Simulation summary

HSE06 run on wolframite-type nickel(II) molybdate finished: calculated electronic band gap = 3.46 eV [experiment: band gap = 1.7 eV (polycrystal, 295 K, optical reflectance edge)]
r2SCAN run on SrPdO₃ (space group Cmcm) finished: crystal density = 6.55 g/cm³, energy above the convex hull of competing phases = 23 meV/atom, cohesive energy = 4.48 eV per atom
r2SCAN run on Cs₄Li₄Cu₂Ga₂Se₅S₃ (space group C2), (132) facet finished: surface energy per unit area = 0.31 J/m2
Slack's formula on r2SCAN+rVV10's elastic constants run on CsSeS (space group P-1) finished: phonon thermal conductivity at room temperature (Slack model) = 0.1 W m-1 K-1
r2SCAN run on Mo₂₀FeSi₄₂ (space group P2) finished: E_form = -0.41 eV per atom
r2SCAN run on Co₃Ru (space group P6₃/mmc) finished: atomic volume = 11.6 Å³/atom
r2SCAN+rVV10 run on Ga₂CrTe₄ (space group P-3m1) finished: atomic volume = 29.5 Å³/atom
r2SCAN+rVV10 run on TeSe3O (space group P1) finished: E_form = -0.23 eV per atom
r2SCAN run on KSiTe₂ (space group Fmm2) finished: crystal density = 3.48 g/cm³, energy above the convex hull of competing phases = 40 meV/atom, cohesive energy = 3.11 eV per atom
r2SCAN+D4 run on PtTe (space group R-3m) finished: calculated electronic band gap = 0.00 eV [experiment: band gap = 0 eV (a metal, no gap)]
r2SCAN+U run on CaMo2O4 (space group Fd-3m) finished: bulk modulus = 148 GPa
r2SCAN run on BaSrPb₂O₆ (space group Pmn2₁) finished: atomic volume = 15.3 Å³/atom
r2SCAN run on IrIn₃ (space group Cmcm) finished: magnetic moment = 0.00 Bohr magnetons per atom
r2SCAN run on AcCoSi (space group P213), (110) surface (remark: on (110), next to Ac and Co) finished: adsorption energy ΔE_ads of CH₄ dissociated into neighboring fragments, calculated with r2SCAN = -0.55 eV
r2SCAN run on ThPd₃Au₄ (space group P4mm), (113) facet finished: surface energy per unit area = 1.10 J/m2
r2SCAN run on Zr₂₄IrO₄₇ (space group P1), (10-1) facet finished: surface energy per unit area = 1.36 J/m2
r2SCAN run on TaCd6Al2 (space group I4/mmm) finished: E_form = 0.03 eV per atom
r2SCAN+rVV10 run on LiPaO3 (space group Cmcm) finished: modulus of elasticity in shear = 69 GPa, Young's modulus E = 178 GPa
r2SCAN run on HfTi₄N₄ (space group C2/c) finished: atomic volume = 11.1 Å³/atom
HSE06 run on CaRuO₄ (space group Pbcn) finished: calculated electronic band gap = 2.12 eV
r2SCAN run on Li3La3Ni2Ge (space group P-62m) finished: E_form = -0.31 eV per atom
r2SCAN+rVV10 run on In₉Se₈ (space group P6₃/mmc), ISPIN = 1 finished: E_form = -0.54 eV per atom
r2SCAN run on NaGdGe₂₈Te₆Se₂₄ (space group P1) (remark: the magnetic order is undecided) finished: magnetic moment = 0.12 Bohr magnetons per atom
r2SCAN run on Co₄GeP₃ (space group Pm) finished: bulk modulus = 198 GPa
r2SCAN+U ΔSCF, scaled to measurement run on LaBO₃ (lanthanum orthoborate) (space group C2/c) finished: estimated E_abs (Ce³⁺, lowest 4f→5d) = 3.50 eV
r2SCAN run on Li₁₂Sn₄H (space group Pm), ISPIN = 1 finished: atomic volume = 17.0 Å³/atom
the study of adsorption in HSE06+D4 (starting from r2SCAN's structures) run on ZnAl₂SiAs₄ (space group P222₁), (210) facet finished: E_ads(H) from HSE06+D4 = -0.24 eV
r2SCAN run on rutile-type ZrO2 (space group P42/mnm) finished: E_form = -3.68 eV per atom [experiment: ZrO2 (baddeleyite, P21/c): formation enthalpy = -3.7915 eV/atom (298.15 K)]
the study of a defect (r2SCAN, against HSE06's band edges) run on PrIrH₆ (space group R-3m), substitutional Ca impurity at the Pr site finished: defect formation energy (DFE) with E_F at the center of the band gap, under defect-favoring growth conditions = 1.55 eV
r2SCAN run on YNiSb₂ (space group P4/nmm) finished: E_form = -0.75 eV per atom
LDA against the same structure run on Sc₂Ni (space group Fd-3m), compare: structure finished: LDA energy above the lower-energy polymorph in the trial report = 17 meV/atom
GW (G0W0@r2SCAN) run on Cs₈Pb₇SnO₁₂ (space group P1), start: r²SCAN finished: calculated electronic band gap = 3.90 eV